DFT results

monoclinic CdAl$_{4}$As$_{2}$P$_{2}$S (Pm, no. 6), biaxial ε$_{∥}$ = -1.5%, (001) plane; HSE06; V/N 22 Å³/atom
trigonal Pt$_{2}$Al$_{3}$ (P$\bar{3}$m1, no. 164), +2.4% [0001] uniaxial strain; PET-OMat-S (machine-learned potential); V/N 16 Å³/atom
tetragonal RbKCu$_{2}$C$_{4}$ (P$\bar{4}$m2, no. 115); rSCAN; V/N 24 Å³/atom
tetragonal bismuth sulfide (P$\bar{4}$2$_{1}$c, no. 114); r2SCAN; V/N 30 Å³/atom; vs observed: Bi2S3 (Pnma): volume = 25.35 Å³/atom (diffraction)